In4BP5 [R3m], on the lattice of Ga4BP5
functional: PBEsol
calculated bandgap energy: 0.00 eV

Mg3CdO4 [P4/nmm, No. 129]
functional: HSE06
calculated minimum direct band gap: 4.250 eV

NaCa2TaO5 [Immm, No. 71]
functional: CAM-B3LYP
calculated bandgap energy: 7.92 eV

Mn3Si [Pm-3n]
functional: PBEsol+SOC
net spin moment: 0.41 μ_B/atom

GaAlAsSb [P3m1, No. 156], -2.4% biaxial strain in the (0001) plane
functional: PBEsol
strain energy: 14.31 meV atom⁻¹
avg. in-plane stress (+ = tension): -3.678 GPa

Rb2MoH4Br2 [I4/mmm, No. 139]
functional: PBEsol
net spin moment: 0.22 μ_B/atom

TiMoN2 [Pmmn, No. 59]
functional: HSE06
DOS near EF (about ±0.2 eV): 0.116 states/eV per atom

PtSSe [P-3m1]
functional: rVV10
mean atomic volume: 20.5 Å³ per atom

ScCu2GaO4 [P-3m1], +0.75% biaxial strain in the (0001) plane
functional: r2SCAN
mean atomic volume: 12.0 Å³ per atom

MgMoSe4 [C2/c, No. 15], +3% biaxial strain in the (010) plane
functional: rVV10
mean atomic volume: 25.8 Å³ per atom

LiSrN [P42/mmc]
functional: r2SCAN
a-axis length: 3.923 Å
c lattice constant: 7.052 Å
mass per unit volume: 3.322 g/cm³
nearest-neighbor distance averaged over all atoms: 2.187 Å
experiment: a = 3.924, c = 7.085 Å

D022-Mn3Ga, +2% uniaxial strain along [001]
functional: r2SCAN+rVV10
DOS near EF (about ±0.2 eV): 0.525 states/eV per atom
mean Fermi speed: 3.459 10⁵ m/s
spin polarization near EF: -66.65 %
largest on-site spin moment: 3.758 μB
strain energy: 1.998 meV atom⁻¹
applied uniaxial stress (σ > 0 for tension): 2.513 GPa
experiment: unstrained Mn3Ga (I4/mmm): ordered moment 3 μB (powder, for Mn, neutron diffraction)